Q: What does r2SCAN+rVV10 give for the (0001) surface of HoSbTe3 [R3m] (remark: may be polar)?
A: The surface energy γ is 0.25 J m⁻².

Q: What does r²SCAN give for ZrTi2N [P63/mmc]?
A: The E_form is -0.99 eV per atom.

Task: estimate the r²SCAN result for 2H-silicon.
Answer: hydrogenic acceptor binding energy 38.8 meV, aB* of a hydrogen-like acceptor 15.8 angstrom, donor level depth EC − ED (hydrogenic model) 42.0 meV, effective Bohr radius of a hydrogenic donor 13.7 angstrom and static permittivity εs in the screened Coulomb potential of a point charge 11.7

Task: estimate the r2SCAN+U result for a (110) slab of Mg2MoO4 [P4122].
Answer: ionization potential (IP) 4.26 eV

Task: estimate the r2SCAN+U result for a (0001) slab of Ho3CrO6 [R-3] (remark: may be polar).
Answer: surface energy γ 1.64 J m⁻²

Task: estimate the r2SCAN+U result for Ti2VO5 [Cmcm].
Answer: net magnetic moment μ 0.38 μ_B/atom

Task: estimate the r2SCAN+rVV10 result for Cu2HgSiTe4 [P-42m].
Answer: cell volume per atom 27.6 Å3/atom

Task: estimate the RPBE result for a (10-11) slab of BaAu2 [P6/mmm].
Answer: hydrogen adsorption energy calculated with the RPBE functional 0.266 eV, CO adsorption energy (RPBE) -0.17 eV and E_ads(H) − E_ads(CO) (RPBE) 0.43 eV

Experiment gives CuFeO2 (R-3m) an ordered moment of 4.4 μB (delafosite, for Fe) and a saturation moment per atom of 1.25 μB (delafossite, rhombohedral, powder, in a saturating field, 8 K, pulsed-field magnetization).
Task: estimate the HSE06 result for delafossite CuFeO2 [R-3m].
Answer: site magnetic moment (max.) 4.06 μ_B and magnetization 1.27 T

Task: estimate the HSE06 result for NaNd3GeS7 [P63] (remark: 4f moments left out).
Answer: net magnetic moment μ 0.00 μ_B/atom

Task: estimate the r2SCAN+rVV10 result for a (101) slab of Cu2ZnSnTeSe3 [P1].
Answer: surface energy γ 0.56 J m⁻²

Q: What does r²SCAN give for a (011) slab of Hf3MnN [Cmcm]?
A: The surface energy γ is 2.02 J m⁻².

Q: What does r²SCAN give for a dilute Li impurity in LiAg40Au15 [P1] (remark: with the Li on Ag)?
A: The dopant solution energy is -0.86 eV, the dissolution energy per dopant atom at saturation is 0.24 eV, the volume change per dopant atom is -2.9 Å³ and the Eb (solute–vacancy) is -0.01 eV.

Task: estimate the a hydrogen-like model (on r2SCAN's band mass) result for the sodium interstitial in Sr3CaO4 [Pm-3m] (remark: a hydrogen-like estimate).
Answer: donor ionization energy 0.01 eV and deepest defect energy level (above the VBM or below the CBM, whichever is closer) 0.01 eV

Task: estimate the r²SCAN result for LaCo2GeC [Cmcm].
Answer: E_form -0.32 eV per atom

Task: estimate the r²SCAN result for LaMnGe2 [P21/m].
Answer: E_form -0.63 eV per atom